B2 osmium monosilicide by GGA-PBE → bulk modulus 291 GPa
herbertsmithite (Cu3Zn(OH)6Cl2) by r²SCAN (remark: the magnetic order is undecided) → net magnetic moment 0.0 μB per atom
UPt2Sn intermetallic (P63/mmc, no. 194) by GGA-PBE → net magnetic moment 0.0 μB per atom
lithium zinc iridium oxide Li4ZnIrO6 (C2, no. 5) by r²SCAN → volume 9 Å³ per atom
Ni3ZnGa2 intermetallic (P-3m1, no. 164) by r²SCAN → formation energy -0.3 eV per atom
bismuth tin bromide BiSnBr2 (P21/m, no. 11) by r²SCAN+rVV10 → formation energy -0.6 eV per atom
H1 Ni1 Rb1 Se2 (Fmm2, no. 42) by DD-r²SCANH with spin-orbit coupling → calculated band gap 1.5 eV
CsGaS2-mC16 by GGA-PBE → volume 33 Å³ per atom [expt.: volume 30.83 Å³/atom (diffraction)]
ordered MoBr1.5Cl1.5 (Amm2, no. 38) by r²SCAN+U+rVV10 → density 4.01 g/cm³, energy above competing phases 43 meV/atom
I1 La1 Te1 (Pnma, no. 62), treated as non-magnetic by r²SCAN+rVV10 → volume 35 Å³ per atom
KCa2Tl (Fm-3m) by r²SCAN → formation energy -0.2 eV per atom
InZrSe3 (P-3m1) by r²SCAN+rVV10 → formation energy -1.2 eV per atom